Computed values

According to DFT (PBE), Al3CoN (R3m, #160) has a volume of 13.1 Å³ per atom.

According to PET-MAD-S 1.6 (machine-learned potential), LuZrPtAu3 (Cm) (at 8 GPa) has a volume of 17.9 Å³ per atom.

According to PBEsol+SOC, hexagonal-diamond Ge has a volume of 23.1 Å³ per atom. Measurements on Ge (Fd-3m) find a volume of 22.64 Å³/atom (298 K, diffraction).

According to DFT (r2SCAN), Pd4Se (P-42_1c, #114) (+0.5% isotropic strain within the (001) plane) has a volume of 15.9 Å³ per atom.